First-principles data

HSE06+D3(BJ) run on TaV₂S₅Se (P3m1) (remark: doubtful) finished: volume = 17.3 Å³/atom
HSEsol+SOC run on SrSnO₃ (R-3) finished: volume = 14.3 Å³/atom; vs experiment: SrSnO3 (Pnma): volume 13.07 Å³/atom (diffraction)